{"formula": "K₂TaNbO₆", "sg": "No. 163", "xc": "MACE-MPA-0 (machine-learned potential)", "volume [Å³/atom]": 16.0}
{"formula": "MgZn₂O₃", "sg": "No. 36", "xc": "PET-MAD-S 1.6 (machine-learned potential)", "volume [Å³/atom]": 11.8}
{"formula": "ZrSe₂", "case": "two-dimensional crystal", "xc": "HSE", "computed smallest direct gap [eV]": 1.841}
{"formula": "NbVO₅", "sg": "No. 8", "case": "under biaxial strain of +1.6% in the (001) plane, other dimensions fixed", "xc": "rSCAN", "hole effective mass (harmonic mean over directions) [m_0]": 2.147}
{"formula": "Al", "sg": "No. 225", "lab value": "transverse speed of sound = 3111 m/s (293 K), Debye temperature = 385 K (calorimetric, fit at T near theta/2)", "xc": "GGA-PBE", "aggregate shear-wave velocity VS [km s⁻¹]": 3.162, "elastic-constant Debye temperature TD [K]": 416.4}
{"formula": "27R-SiC", "case": "ε_[11̄00] = -1.6%, uniaxial", "xc": "GGA-PBEsol", "average lateral strain [%]": 0.252}
{"formula": "HfSSe", "sg": "No. 156", "xc": "PBE0@PBE", "computed smallest direct gap [eV]": 3.213}
{"formula": "MnFe₃", "sg": "No. 123", "xc": "PW91", "magnetic moment [μB per atom]": 1.77}
{"formula": "Na₄CdTl₃", "sg": "No. 115", "case": "-1% (100) biaxial strain", "xc": "GGA-PBE", "N(E) within ~0.2 eV of EF [states/eV per atom]": 0.278, "ΔE vs. the undeformed cell [meV per atom]": 0.744, "avg. in-plane stress (+ = tension) [GPa]": -0.435}
{"formula": "CaHBr", "sg": "No. 194", "xc": "GGA-PBE", "min. optical phonon freq. at Γ (imag. as negative) [cm-1]": 69.48, "⟨ε∞⟩": 4.178}
{"formula": "zinc-blende CdS", "sg": "No. 216", "case": "ε_[001] = +1%, uniaxial", "lab value": "unstrained CdS (F-43m): volume = 24.81 Å³/atom (diffraction)", "xc": "GGA-PBEsol", "volume [Å³/atom]": 24.8}
{"formula": "Hf₂ZrTiO₈", "sg": "No. 6", "case": "ε_[010] = +1.6%, uniaxial", "xc": "GGA-PBEsol", "computed energy gap [eV]": 3.04}
{"formula": "alpha-Sn", "sg": "No. 227", "lab value": "volume = 34.19 Å³/atom (diffraction)", "xc": "r²SCAN", "volume [Å³/atom]": 35.4}
{"formula": "L12 Ni₃Fe", "lab value": "saturation moment per atom = 1.2 μB (Cu3Au type, 0 K, ordered state)", "xc": "WC", "magnetic moment [μB per atom]": 1.18}
{"formula": "BiTeCl", "sg": "P63mc", "lab value": "band gap = 0.7 eV (polar hexagonal layered, optical spectroscopy)", "xc": "PBE+D3(BJ)", "computed smallest direct gap [eV]": 1.211}
{"formula": "HfZrSi₂S₈", "sg": "No. 89", "xc": "PET-MAD-S 1.6 (machine-learned potential)", "bulk modulus B [GPa]": 106}